Be2Zn4Se4STe (P1) by DFT (PBEsol) => volume 20.8 Å³ per atom
TaWS3Te (P3m1) by HSE06+D3(BJ) => lowest optical phonon at the zone centre (negative if imaginary) 30.72 cm⁻¹
alpha-oxygen (O), under 4.5 GPa by r²SCAN+D3(BJ) (remark: without LO-TO splitting) => top optical phonon 1628 cm⁻¹
tetragonal Mg4ZnSe5 (I4/m) by DFT (r2SCAN) => lowest optical phonon at the zone centre (negative if imaginary) -34.34 cm⁻¹, mean electronic relative permittivity 6.596, long-wavelength refractive index (mean over directions) 2.568
orthorhombic ScTaN2O (Pmc21), lattice parameters set to YTaN2O values by DFT (PBEsol) => calculated band gap 1.11 eV
rhombohedral AgSbTe2 by DFT (PBEsol) => elastic constant C13 52.03 GPa, elastic constant C33 75.89 GPa, elastic constant C44 30.44 GPa, Poisson's ratio (Hill average) 0.341, longitudinal speed of sound in a polycrystal 3.469 km/s, transverse speed of sound in a polycrystal 1.703 km/s [observed: AgSbTe2 (alloy, Fm-3m): longitudinal speed of sound 2.758 km/s (97% dense, ultrasonic pulse-echo), transverse speed of sound 1.629 km/s (97% dense, ultrasonic pulse-echo)]
orthorhombic RbNa2AuO2 (Pnnm) by DFT (r2SCAN) => energy of formation -1.19 eV per atom
rhombohedral Ga3Al4P7 (R3m) by HISS+SOC => calculated smallest direct gap 3.217 eV
ScVB4 (P6/mmm) by DFT (r2SCAN) => volume 8.8 Å³ per atom
half-Heusler HfIrAs by AM05 => calculated band gap 0.00 eV
cubic Sr4Zn (Pm-3m) by MS2 (remark: doubtful) => density of states within about 0.2 eV of the Fermi level 1.599 states/eV per atom
Sn7Si (R3m), +1.5% biaxial strain in the (11-20) plane by PET-OMAD-S (machine-learned potential) => energy relative to the unstrained cell 3.580 meV/atom, mean in-plane stress, positive in tension 1.161 GPa